intermetallic VPt3 [P6_3/mmc, No. 194], FM ordering by PBEsol -> volume 14.4 Å³/atom; vs observed: VPt3 (Pm-3m): volume = 14.59 Å³/atom (diffraction)
intermetallic V3In [Cmcm, No. 63] by r2SCAN -> volume 15.2 Å³/atom